## δ-SnAu
SCAN results
formation enthalpy: -0.2 eV atom⁻¹
observed: formation enthalpy = -31 kJ/mol (nickel arsenide structure)

## B2 nitinol
MS2 results
formation enthalpy: -0.3 eV atom⁻¹
observed: formation enthalpy = -15.9 kcal/mol, or -0.345 eV/atom (CsCl type, 298 K)

## corundum-type Nb$_{2}$Mg$_{4}$O$_{9}$
revPBE results
formation enthalpy: -2.6 eV atom⁻¹
observed: formation enthalpy = -4424 kJ/mol, or -3.057 eV/atom (powder, DSC heat of reaction of MgO with Nb2O5)

## Na2Te (Fm-3m)
HSE06, corrected for spin-orbit coupling results
formation enthalpy: -1.1 eV atom⁻¹
observed: formation enthalpy = -349.4 kJ/mol (298 K)

## rock-salt YSb (Fm-3m)
r2SCAN0 results
formation enthalpy: -1.5 eV atom⁻¹
observed: formation enthalpy = -50 kcal/mol (NaCl type)

## chalcopyrite FeAgSe$_{2}$
LAK results
formation enthalpy: -0.4 eV atom⁻¹

## LaV2Al20 (Fd-3m)
BLYP results
formation enthalpy: -0.2 eV atom⁻¹

## potassium disilicate (Cc)
LDA results
formation enthalpy: -2.8 eV atom⁻¹
observed: formation enthalpy = -2508.7 kJ/mol (monoclinic, 298 K)

## malayaite (SnCaSiO$_{5}$)
optB88-vdW results
formation enthalpy: -2.7 eV atom⁻¹

## yellow-phase cesium lead iodide
B3LYP results
formation enthalpy: -1.2 eV atom⁻¹
observed: formation enthalpy = -538.9 kJ/mol (solution calorimetry in DMSO)

## RbPSe$_{6}$ (Pca2$_{1}$)
r²SCAN results
formation enthalpy: -0.4 eV atom⁻¹

## zirconium triselenide (P2$_{1}$/m)
vdW-DF3-opt2 results
formation enthalpy: -1.1 eV atom⁻¹